Calculated properties

Crystal	Space group	Case	Method	Result	expt.
Ti4In2CN	P-3m1	-	GGA-PBEsol	D_calc 6.46 g/cm3; decomposition energy (negative if stable) -4 meV atom⁻¹; density of states at the Fermi level 0.43 per eV per atom	-
TeSe	P3121	carriers: holes, per-atom: 0.1	r2SCAN meta-GGA	superconducting critical temperature Tc at a hole concentration of 0.1 per atom in r2SCAN 2.9 K; anisotropic Tc at a doping of 0.1 holes per atom (r2SCAN) 3.0 K; r2SCAN λep at a hole doping of 0.1 h⁺/atom 0.83; ω_log (r2SCAN, 0.1 holes/atom) 5.4 meV	-
ZnTiN2	Cm	-	r2SCANh	theoretical E_gap 1.90 eV	-
KMn2FeO6	P-31m	-	r2SCAN+U	volume per atom 14.1 Å³/atom	-
ZrMo6O20	P-1	-	r2SCAN meta-GGA	static εr 22.7	-
Hf2Ir4InSn	P4/mmm	-	r2SCAN meta-GGA	magnetic moment 0.00 μB/atom	-
HfMn2Co3Sb3	Imm2	-	r2SCAN meta-GGA	magnetic moment 0.67 μB/atom	-
Zr2O	Pnnm	-	r2SCAN meta-GGA	volume per atom 15.9 Å³/atom	-
CaAl2Si2-type BaMg2As2	P-3m1	temperature: 300, bands: hse06, carriers: holes, doping: 19	perturbation theory (r2SCAN)	high-frequency dielectric constant used as input to AMSET 7.8	-
Mn5SiO12	Cmmm	-	r2SCAN+U	E_form -2.02 eV per atom	-
ScMg2AlB8	P6/mmm	-	phonons alone in r2SCAN, at 300 K	r2SCAN electron mean free path at 300 K 23.5 nm	-
IrOs2Te6	Pnma	-	r2SCAN meta-GGA	E_form -0.21 eV per atom	-
Y2SeS2	P-3m1	carriers: holes	a model fitted to full electron-phonon transport (PBEsol, on bands fitted to HSE06's)	maximum p-type power factor (direction-averaged, from a model fitted to full matrix elements) 2.4 μW/(cm K²)	-
SrYNiO4	I4mm	-	r2SCAN meta-GGA	magnetic moment 0.00 μB/atom	-
Pa2U2C3	C2/m	-	r2SCAN meta-GGA	maximum on-site magnetic moment 1.32 Bohr magnetons; μ_0M_s 0.00 T; absolute value of the spin polarization at EF 0.00 %; magnetic energy difference ΔE = E_other − EFM (lowest-energy other order) -59 meV per magnetic atom	-
MgHgCd	I4mm	-	r2SCAN+rVV10	charge-current spin polarization Pj (majority spin positive) 0.00 %; square root of the Fermi-surface average of v_F² 12.12 10⁵ m/s; lowest plasma frequency ωp along any direction 4.81 eV; ρλ figure of merit 13.4 10⁻¹⁶ Ω m²; ρλ along the best axis 11.1 10⁻¹⁶ Ω m²; resistivity–mean free path product along the least favorable axis 23.2 10⁻¹⁶ Ω m²	-
Li3GaF6	P21/c	-	r2SCAN+D4	volume per atom 9.4 Å³/atom	Li3GaF6 (C2/c): volume = 10.22 Å³/atom (293 K, diffraction)
LaAlTeO6	P312	temperature: 300	r2SCAN meta-GGA	largest principal value of the r2SCAN BTE lattice thermal conductivity tensor at 300 K 8.83 W/m-K; isotopically pure average lattice thermal conductivity at 300 K (r2SCAN, BTE) 8.35 W/m-K; 4ph scattering rate Γ_4ph normalised by the total rate for heat-carrying modes at 300 K (BTE with r2SCAN force constants) 3.7 %; phonon mean free path at 50% cumulative lattice thermal conductivity at 300 K (BTE, r2SCAN) 29.8 nm; κ_lat along the a axis at 300 K from the phonon Boltzmann equation in r2SCAN 8.83 W/m-K; lattice thermal conductivity along the b axis at 300 K (BTE, r2SCAN) 8.83 W/m-K	-
CaHgTi2O6	P42212	-	Meep, on r2SCAN with the gap of HSE06	zone efficiency of a planar lens at 633 nm 55 %	-
CaZr2Ge2O6(BO3)2	R-3	temperature: 300	HSE06 hybrid DFT	lattice thermal conductivity (LTC) along the highest-LTC direction, HSE06-BTE, 300 K 9.67 W/m-K; average isotopically pure lattice thermal conductivity at 300 K (BTE, HSE06) 7.99 W/m-K; four-phonon scattering rate normalized to the total rate for heat-carrying phonons at 300 K (BTE at the HSE06 level) 3.3 %; phonon mean free path at which the normalized cumulative κL reaches 0.5 (BTE with HSE06, T = 300 K) 43.3 nm; κph(300 K) along a from HSE06 Boltzmann transport calculations 9.67 W/m-K; bb component of the lattice thermal conductivity tensor at 300 K (BTE with HSE06 force constants) 9.67 W/m-K	-
Tl3InTe4	I-42m	temperature: 600, bands: hse06	Boltzmann transport with scattering in proportion to the density of states (r2SCAN's bands fitted to HSE06's, with spin-orbit coupling)	thermopower of the undoped material at 600 K with DOS-proportional scattering -141 uV/K	-
LiCuSb(111) slab	F-43m	terminated at a different atomic plane	r2SCAN meta-GGA	surface energy σ 0.82 J m⁻²	-
ZrI2	P63/mmc	-	r2SCAN meta-GGA	E_form -1.01 eV per atom	ZrI2 (phase not stated): formation enthalpy = -259 kJ/mol (298 K)
V4SiC3	P63/mmc	-	r2SCAN meta-GGA	r2SCAN Fermi-surface spread of the superconducting gap Δk, including any spin-orbit correction 68 %; intrinsic London penetration depth from r²SCAN, with any correction for spin-orbit coupling 70 nm; r2SCAN superconducting coherence length in the clean limit, including any spin-orbit correction 17 nm; λ⟨ω²⟩ (r2SCAN, with any SOC correction) 1407 meV²; ω_log 31.7 meV	-
Hf4Ni4GaGe2Sb	I-42m	-	r2SCAN meta-GGA	theoretical E_gap 0.63 eV	-
Fe2O(CO2)F4	P21/c	element: O	HSE06, with a core hole and no reference	average O 1s binding energy (HSE06, core hole) 528.92 eV	-
TmB2C	R-3m	-	r2SCAN, Reuss's bound at 300 K	Reuss bulk modulus KR at 300 K (r2SCAN) 160.1 GPa	-
YRuO4	P21/c	-	HSE06 hybrid DFT	theoretical min. direct gap 1.89 eV	-
Sr3(BO3)P	P63/mmc	-	r2SCAN meta-GGA	E_form -2.57 eV per atom	-
CaIn2SnN4	I-42m	-	r2SCAN meta-GGA	minimum directional electron effective mass 0.14 mₑ; electron effective mass in the heaviest direction 0.15 mₑ; conduction-band density of states effective mass 0.13 mₑ; CB to CB+1 separation ΔE at the CBM k-point 2.66 eV; smallest vertical gap to the next band up among states near the conduction band edge 2.58 eV; energy separation between the CBM and the opposite-spin conduction band edge 0.00 eV	-
RuGa4	Im-3m	-	r2SCAN+rVV10	theoretical E_gap 0.00 eV	-
AlWO4	C2/m	-	BSE on r2SCAN	O K-edge linear dichroism 3.13 Mb; BSE core-exciton binding energy of the first O K-edge peak 1.1 eV	-